compound  symmetry  method  static dielectric constant  measured
Rb4Hf4Ge3O16  P-4  r2SCANh  7.5  -
BaLaScZrO6  C2/m  r2SCAN meta-GGA  41.1  -
Sr3LaP3  R3c  r2SCAN+rVV10  22.9  -
CaMg5Ta2O2N6  Pc  r2SCAN meta-GGA  27.5  -
β-As2Te3  R-3m  HSE06+D3  419.0  -
KLiSn2Te3  P63mc  r2SCANh  38.5  -
KNa4(CN2)2(N3)  C2/m  r2SCAN meta-GGA  6.4  -
Cu2CdTiSe4  Pmn21  HSEsol  11.8  -
YIrSeS2  Pnma  HSE06+D3  16.5  -
Li2LaAlSe4  I-42m  r2SCAN meta-GGA  16.4  -
MgGa2SiAs4  I-42m  r2SCANh  11.8  -
Cs2MgCdAu2Te4  C222  r2SCANh  10.2  -
Na2BiSbSe4  P21/m  r2SCAN meta-GGA  66.6  -
Na5Mn2AlF12  P-1  r2SCAN+U, with HSE06's ε∞  9.8  -
rock-salt ScN  -  r2SCANh  44.5  ScN (Fm-3m): static permittivity 29.5 (film, spectroscopic ellipsometry)
BIBO (BiB3O6)  -  r2SCANh  8.4  static permittivity 12 (α, single crystal, 298 K, eps11 component, constant stress, impedance method)